First-principles data

- PbCaF$_{4}$ (I4$_{1}$/amd): DFT-LDA atomic volume 14.4 Å^3/atom
- SrRuPb$_{2}$O$_{6}$ (R$\bar{3}$): HSE06 hybrid DFT atomic volume 14.8 Å^3/atom
- ordered In$_{0.4}$Al$_{0.6}$As (I$\bar{4}$m2), P = 2 GPa: r2SCAN meta-GGA atomic volume 24.3 Å^3/atom
- HfPdNiAl (F-43m): r2SCAN meta-GGA atomic volume 15.1 Å^3/atom
- CaLa$_{2}$SnN (P4/mmm): DFT-LDA atomic volume 24.1 Å^3/atom
- ordered Si$_{0.1}$Ge$_{0.9}$ (I$\bar{4}$m2): vdW-DF-cx atomic volume 23.2 Å^3/atom
- Z phase (TaCrN): OFR2 atomic volume 10.9 Å^3/atom
- Re$_{2}$FeAl (Pmmm): SevenNet-0 (machine-learned potential) atomic volume 13.6 Å^3/atom
- CaScCu$_{2}$Sn$_{2}$ (P$\bar{3}$m1): HSE06 hybrid DFT atomic volume 21.5 Å^3/atom
- Ba3GeS5 (P-43m): r2SCAN meta-GGA atomic volume 32.3 Å^3/atom; vs measured: Ba3GeS5 (Pnma): volume = 27.49 Å³/atom (296 K, diffraction)
- Y$_{2}$AlN$_{3}$ (Immm), under biaxial strain of +2.4% in the (010) plane: r2SCAN meta-GGA atomic volume 13.1 Å^3/atom
- Zr$_{3}$MoAu$_{2}$ (P4/mmm): DFT (PBEsol) atomic volume 18.9 Å^3/atom
- C$_{3}$IN (P2$_{1}$/m), P = 3 GPa: HSE06+D3 atomic volume 18.1 Å^3/atom
- HfTiSi$_{2}$S$_{8}$ (I$\bar{4}$m2): PET-OMat-S (machine-learned potential) atomic volume 20.5 Å^3/atom
- Sc3GaInN5 (Imm2): r2SCAN meta-GGA atomic volume 11.3 Å^3/atom
- In$_{2}$Al$_{3}$As$_{2}$Sb$_{3}$ (R3m): r2SCAN+D4 atomic volume 28.7 Å^3/atom